tetragonal Ru6IrAg (P4/mmm)
functional: HSE06
DOS within ~0.4 eV of EF: 0.892 states/eV per atom

orthorhombic Ge6Si5C (Pmm2), In at the Si position (site 2 of 5), 1 in 20
functional: GGA-PBEsol
DOS within ~0.4 eV of EF: 0.115 states/eV per atom

Ti2AlC MAX phase (P63/mmc), Sn substituting for Al, 12.5% Sn
functional: GGA-PBEsol
DOS within ~0.4 eV of EF: 0.376 states/eV per atom

tetragonal Ni8AgCu3Sn4 (P4/mmm), As at the Sn position (next to 4 Ag, 2 Cu and 8 Ni), 1 in 8
functional: r²SCAN
DOS within ~0.4 eV of EF: 0.546 states/eV per atom

tetragonal CePd2Ge2 (I4/mmm)
functional: r²SCAN
DOS within ~0.4 eV of EF: 1.140 states/eV per atom
spin polarization around the Fermi energy: 50.56 %
largest single-site spin moment (m_max): 0.890 μ_B
lab value: ordered moment 0.85 μB (ThCr2Si2-type tetragonal, powder, for Ce, 1.8 K, neutron diffraction)

monoclinic HfZr2Rh2NiAl3 (Cm), neutral Rh monovacancy, 27-atom cell
functional: r²SCAN
DOS within ~0.4 eV of EF: 0.555 states/eV per atom

hexagonal Mg4IrPdGe2 (P-6m2)
functional: vdW-DF3-opt2
DOS within ~0.4 eV of EF: 0.208 states/eV per atom

rhombohedral Ca4Ag3Bi (R-3m)
functional: LDA
DOS within ~0.4 eV of EF: 0.521 states/eV per atom

orthorhombic NbPtSi (Pnma), Cu at the Pt position, 1 in 8
functional: HSE06
DOS within ~0.4 eV of EF: 0.373 states/eV per atom

tetragonal MnFeCo2Ni4 (P4mm), neutral Fe monovacancy, 32-atom cell
functional: r²SCAN
DOS within ~0.4 eV of EF: 0.776 states/eV per atom
spin polarization around the Fermi energy: -56.69 %
total magnetic moment per cell: 47.96 μ_B
largest single-site spin moment (m_max): 3.628 μ_B

cubic YSc7 (Fm-3m)
functional: r²SCAN
DOS within ~0.4 eV of EF: 1.768 states/eV per atom

monoclinic Sc5Si6 (P2/m), Mg at the Sc position (site 2 of 3), 1 in 20
functional: HSE06
DOS within ~0.4 eV of EF: 0.326 states/eV per atom

Hf2ZrSeTe5 (P3m1)
functional: HSE06+D3(BJ)
DOS within ~0.4 eV of EF: 0.123 states/eV per atom

hexagonal TaNb2VN4 (P-6m2), Cr at the vanadium position, 1 in 4
functional: MS-PBEl
DOS within ~0.4 eV of EF: 0.166 states/eV per atom

hexagonal MoIr3 (P63/mmc)
functional: LDA
DOS within ~0.4 eV of EF: 0.616 states/eV per atom

orthorhombic RhNi5In3Sn3 (Pmm2)
functional: SOGGA
DOS within ~0.4 eV of EF: 0.507 states/eV per atom

cubic Ni3Bi2Se2 (I213), Te at the Se position, 1 in 8
functional: optB88-vdW
DOS within ~0.4 eV of EF: 0.363 states/eV per atom

hexagonal TiNbCo6 (P-6m2), neutral Nb on the Co site (site 1 of 2), 24-atom cell
functional: rev-vdW-DF2
remark: doubtful: the average over energy may be far from the value at the Fermi level itself, and can even change the other way
DOS within ~0.4 eV of EF: 1.053 states/eV per atom

triclinic Zr10Mo10B2C13 (P1), middle pair
functional: r²SCAN
DOS within ~0.4 eV of EF: 0.435 states/eV per atom

tetragonal Sc3ZrSn2 (P-4m2)
functional: LDA
DOS within ~0.4 eV of EF: 0.915 states/eV per atom

rhombohedral W2TiSi2C5 (R3m), neutral Si monovacancy (site 2 of 2), 40-atom cell
functional: HSE06
DOS within ~0.4 eV of EF: 0.238 states/eV per atom

trigonal La6SbAs2Br6 (P-31m)
functional: vdW-DF2
DOS within ~0.4 eV of EF: 0.454 states/eV per atom

trigonal Ta2MoSi2C5 (P3m1), Al at the Si position (site 1 of 2), 1 in 8
functional: GGA-PBEsol
DOS within ~0.4 eV of EF: 0.407 states/eV per atom

triclinic TaNb3Mo (P-1), vanadium at the Ta position, 1 in 6
functional: r²SCAN+SOC
DOS within ~0.4 eV of EF: 1.081 states/eV per atom